VZn(001) surface in #123 by r2SCAN -> surface energy 2.3 J/m2
Ba3(BO3)As in P63/mmc by r2SCAN -> shear modulus 30 GPa, Young's modulus 74 GPa
SrBi2Te4 in #166 by rev-vdW-DF2 -> formation energy -0.6 eV/atom
wurtzite gallium(III) phosphide by G0W0 with spin-orbit coupling -> theoretical band gap 2.3 eV [observed: GaP (wurtzite, P63mc): band gap 2.13 eV (nanostructure, 4 K)]
NaAlS2 in #122 by r2SCAN -> magnetic moment 0.0 μB/atom
Sc3SiTe2 in #166 by r2SCAN -> bulk modulus 70 GPa
Sc2BiTe(10-17) surface in #166 by r2SCAN -> work function 3.8 eV
hafnium monosulfide (HfS) in #129 by r²SCAN, with independent particles -> film's extinction coefficient k at 365 nm 2.09, film's refractive index n at 365 nm 2.36
Ho2Ir2Si(101) surface in #15 by r2SCAN -> surface energy 1.5 J/m2
AgCuHgGeTe4(110) surface in #82 by r2SCAN -> surface energy 0.3 J/m2
SrBe2N2 in I4/mcm by r2SCAN -> density 3.75 g/cm³, energy above competing phases -122 meV/atom, cohesive energy 5.02 eV/atom
Sc7Al3(100) surface in #65 by r2SCAN -> work function 3.4 eV
LaPt2B in P6222 by r2SCAN -> volume 18 Å³/atom [observed: volume 17.38 Å³/atom (diffraction)]
AgGaTe2 in I-42d by r²SCAN+rVV10 -> static dielectric constant 12 [observed: static permittivity 15 (chalcopyrite, in the basal plane)]
ScRu2B3 in #63 by PBEsol -> formation energy -0.7 eV/atom
bcc Fe in Im-3m by r2SCAN -> volume 12 Å³/atom [observed: volume 11.78 Å³/atom (diffraction)]
Na2TiNbSi2O8(PO4) in #9 by PBE0 -> theoretical least direct gap 5.49 eV, theoretical band gap with spin-orbit coupling 5.42 eV, density 3.16 g/cm³, energy above competing phases 32 meV/atom
FePt2 in #141 by r2SCAN -> magnetic moment 1.3 μB/atom
HfAs in #225 by r2SCAN -> density 10.70 g/cm³, energy above competing phases 94 meV/atom, cohesive energy 5.67 eV/atom, states at Fermi level 0.45 per eV per atom
BeGeAsP in #9 by strained cells' levels (r²SCAN, without spin-orbit coupling) -> holes' deformation potential 2.2 eV
perovskite LaPdO3 by r2SCAN -> theoretical band gap 0.0 eV
Ba2SrY2Cu2PtO10 in #12 by Boltzmann equation in r²SCAN+U -> share of the lattice thermal conductivity that is tunnelling between modes at 300 K by the Boltzmann equation in r2SCAN+U 10.29 %, mean width of the phonons, as a share of their frequency, at 300 K by the Boltzmann equation in r2SCAN+U 2.02 %
CaY2O4 in #62, temperature: 300 by r2SCAN -> lattice thermal conductivity along c at 300 K by the Boltzmann equation in r2SCAN 2.18 W/(m K)
In7GaO12 in C2/c by r2SCAN -> lattice thermal conductivity along a at 300 K by the Boltzmann equation in r2SCAN 8.72 W/(m K), lattice thermal conductivity along b at 300 K by the Boltzmann equation in r2SCAN 9.03 W/(m K), lattice thermal conductivity along c at 300 K by the Boltzmann equation in r2SCAN 9.06 W/(m K), free path beyond which half of the heat is carried at 300 K by the Boltzmann equation in r2SCAN 94.8 nm, mean lattice thermal conductivity with one isotope of each element at 300 K by the Boltzmann equation in r2SCAN 9.13 W/(m K), share of the heat-carrying phonons' scattering that is by four-phonon collisions at 300 K by the Boltzmann equation in r2SCAN 3.0 %